## Cd$_2$HgSeTe$_2$ [P3m1], neutral mercury-on-selenium antisite defect (HgSe), 24-atom supercell
HSE06+D3(BJ) results
remark: doubtful: the step to a band edge, which was taken from another method's bands, may not hold here
theoretical E$_{gap}$ (HOMO-LUMO): 0.000 eV

## In2Al2PAs3 [Cm], (010) surface, 6.2 Å film
LDA results
CBM depth below vacuum: 4.93 eV

## Ag$_5$PS$_4$Cl$_2$ [Amm2], arsenic dopant on a sulfur site (AsS) (4-fold site), 1 in every 12 substituted
PBEsol results
a-axis lattice constant: 7.389 Å
unit-cell parameter b: 11.00 Å
unit cell dimension c: 6.104 Å
average distance from the dopant site to its nearest neighbor: 2.254 Å
lattice volume change on a per-atom basis: 0.735 %

## hcp indium metal, substitutional cadmium atom (CdIn), 6.25% Cd-doped
r²SCAN+D4 results
electronic DOS in a window of about ±0.4 eV centered on the Fermi energy: 0.415 states/eV per atom

## ordered In$_{0.2}$Ga$_{0.8}$P [I-4]
PBEsol results
volume per atom: 21.0 Å^3/atom

## ordered Sb$_2$Se$_{0.5}$S$_{2.5}$ [Cm], two-dimensional (2D) nanosheet, 3-layer stack
PBE+D3 results
remark: doubtful
IP: 5.30 eV

## titanium(IV) oxide [P3$_1$21]
PBE results
volume per atom: 20.2 Å^3/atom
experimental value: TiO2 (P42/mnm): volume 10.40 Å³/atom (diffraction)

## AlAs [I-4m2], neutral As vacancy, under +1.5% of biaxial strain in the (001) plane, 32-atom cell
LDA results
remark: doubtful
total spin magnetic moment of the cell: 0.000 μ_B
largest atomic spin magnetic moment: 0.000 μ_B

## Ge$_3$As$_4$ [P-43m]
PBE+D3(BJ) results
longitudinal wave velocity of the polycrystalline aggregate: 4.229 km/s
transverse elastic wave velocity in the polycrystal: 2.419 km/s
θ$_D$ from the mean sound velocity: 281.7 K

## InGaSeTe [R3m], sheet, 3 layers
GLLB-SC results
theoretical direct gap E$_g$,dir: 0.490 eV

## CuPt-type In$_{0.5}$Ga$_{0.5}$P, (11-20)-oriented surface, film 4.0 angstroms in thickness
PBEsol results
IP: 5.52 eV

## HfZr$_2$S$_6$, two-dimensional (2D) nanosheet
HSE06 results
CBM depth below vacuum: 4.97 eV

## lanthanum aluminum oxide [Cmcm], neutral vacant aluminum site (VAl) (site 1 of 2), 30-atom supercell
HSE06@PBE results
theoretical maximum bandgap in the neighbourhood of the Fermi energy: 3.752 eV
theoretical E$_{gap}$ (HOMO-LUMO): 1.421 eV
total spin magnetic moment of the cell: 3 μ_B
largest atomic spin magnetic moment: 0.446 μ_B
experimental value: undoped LaAlO3 (perovskite): band gap 5.6 eV (d-state bandgap)

## WMo2S6 [Cm], sheet, 2 layers
optB86b-vdW results
remark: doubtful
CBM depth below vacuum: 4.22 eV

## ordered Pt$_2$Ge$_{0.5}$Si$_{0.5}$ [Cmmm], neutral vacant germanium site (VGe), relative to the pure elements, supercell of 24 atoms
PET-OMAD-S (machine-learned potential) results
E$_f$: 2.30 eV

## Fe$_2$CoNi [P4/mmm]
MACE-MPA-0 (machine-learned potential) results
remark: without LO-TO splitting
highest Γ-point phonon frequency: 248 cm⁻¹

## MnCoAl$_2$ [P4/mmm]
PBEsol results
a-axis lattice constant: 2.795 Å
unit cell dimension c: 6.105 Å
ρ$_{calc}$: 5.842 g/cm³
mean distance to the closest neighbouring atom: 2.468 Å
smallest interatomic separation: 2.438 Å

## In$_2$AlSb$_3$ [P3m1], (11-20)-oriented surface, film 6.8 angstroms in thickness
PBE results
theoretical E$_{gap}$: 0.15 eV

## Y2PF3 [Cmmm], C substituting for P, 1 in 4
optB88-vdW results
total spin magnetic moment of the cell: 0.999 μ_B
largest atomic spin magnetic moment: 0.342 μ_B

## ordered Ge$_{0.5}$Si$_{0.5}$O$_2$ [C2], phosphorus dopant on an oxygen site (PO) (site 2 of 5), 1 in every 24 substituted
PBEsol results
total spin magnetic moment of the cell: 1 μ_B
largest atomic spin magnetic moment: 0.327 μ_B

## Zr$_4$CN$_3$ [C2/m]
PET-OMAD-S (machine-learned potential) results
volume per atom: 12.0 Å^3/atom

## NaSc3HgSb3As [No. 160]
vdW-DF-C09 results
direction-averaged hole mass m$_h$ (harmonic mean): 0.597 m_e

## HgSnNP [P3m1], (11-20) surface, 5.9 Å film
PBEsol results
WF: 4.70 eV

## ordered Mg$_{0.5}$Zn$_{0.5}$S$_{0.5}$Se$_{0.5}$ [R3m], (11-20)-oriented surface, film 6.0 angstroms in thickness
PBE results
theoretical E$_{gap}$: 2.46 eV

## SnNbVS$_6$ [Cm]
r²SCAN+D3(BJ) results
electronic DOS in a window of about ±0.4 eV centered on the Fermi energy: 0.317 states/eV per atom
spin polarisation of the electronic states near the Fermi level: 34.89 %
largest atomic spin magnetic moment: 1.247 μ_B

## ordered GaSe$_{0.5}$S$_{0.5}$ [C2/m], two-dimensional (2D) nanosheet, 2-layer stack
r²SCAN+D3(BJ) results
cleavage energy: 0.27 J/m^2

## ordered Mg$_{0.5}$Cd$_{0.5}$S [P3m1], (11-20)-oriented surface, film 6.1 angstroms in thickness
PBEsol results
theoretical E$_{gap}$: 2.58 eV

## Sb2ScFeO6 [R3m]
SevenNet-0 (machine-learned potential) results
remark: not the ground state
Hill shear modulus: 24.16 GPa
modulus of elasticity (Hill average): 64.86 GPa
frequency of the highest optical mode at Γ in the computed cell: 673.7 cm⁻¹
Poisson's ratio (Hill): 0.342
longitudinal wave velocity of the polycrystalline aggregate: 4.476 km/s
transverse elastic wave velocity in the polycrystal: 2.191 km/s

## RbZn$_4$As$_3$ [P4/mmm], silicon dopant on an arsenic site (SiAs) (8-fold site), 1 in every 12 substituted
r2SCAN results
remark: doubtful
substitution energy E$_{sub}$: 0.97 eV

## ordered Sn$_{0.25}$Ge$_{0.75}$ [P-4m2]
PBEsol results
electronic DOS in a window of about ±0.4 eV centered on the Fermi energy: 0.079 states/eV per atom
enthalpy of mixing ΔH$_{mix}$ with respect to pure Fd-3m germanium and Fd-3m tin: 39.11 meV per atom

## ordered Mg$_{0.5}$Cd$_{0.5}$Se [P3m1], (11-20)-oriented surface, film 6.5 angstroms in thickness
HSE06@PBE results
IP: 6.57 eV

## AgBP$_2$S$_6$ [C2]
PBEsol results
electron band mass: 0.94 m_e